Simulation summary

With DFT (PBEsol), we obtain for BiFeO3 (bismuth ferrite) (R3c) (remark: not the ground state) a computed band gap of 0.00 eV.
Calculations on In2AlAs2Sb (P3m1) with PBE0 yield a computed band gap of 0.52 eV.
Calculations on ordered GaTe0.5Se0.5 (R-3m) (+2% biaxial strain in the (11-20) plane) with revPBE yield a computed band gap of 0.00 eV. Experiment gives GaTe0.5Se0.5 (alloy, monoclinic, C2/m) a band gap of 1.8 eV (nanostructure, photoluminescence).
With PBE+D3, we obtain for chalcopyrite lithium indium telluride (I-42d) a computed band gap of 1.50 eV. Experimentally, LiInTe2 (I-42d) has a band gap of 1.46 eV (chalcopyrite).
Calculations on Zn2In2O5 (P6_3/mmc) (+1% biaxial strain in the (0001) plane) with PBE0@PBE yield a computed band gap of 3.12 eV. As measured, Zn2In2O5 (phase not stated) has a band gap of 2.9 eV (3.6e+20 carriers per cm³).
Calculations on Ge2BiSbS5 (Cm) (-1.5% uniaxial strain along [001], other dimensions held) with r2SCAN meta-GGA yield a computed band gap of 0.37 eV.
With rev-vdW-DF2, we obtain for WTiSTe3 (P-3m1) a computed band gap of 0.00 eV.
With HSE06@PBE, we obtain for Mo4S5Se3 (Pm) (+1.6% biaxial strain in the (001) plane) a computed band gap of 1.08 eV.
Calculations on Y2HfTiO7 (Cm) (at 10 GPa) with r2SCAN0 yield a computed band gap of 5.69 eV.
With r2SCAN meta-GGA, we obtain for NiCu3 (R-3m) (+1% biaxial strain in the (0001) plane) a computed band gap of 0.00 eV. Measurements on unstrained Cu0.75Ni0.25 (alloy, Fm-3m) find a band gap of 0 eV (metallic, no gap).
With DFT (PBE), we obtain for Ag8Cu7Al (P3m1) (+0.75% uniaxial strain along [11-20]) a computed band gap of 0.00 eV.
Calculations on Cs3Bi (cesium bismuthide) (Fm-3m) (at 2 GPa) with HSE06 hybrid DFT yield a computed band gap of 1.39 eV. Experiment gives Cs3Bi (phase not stated) at ambient pressure a band gap of 0.5 eV.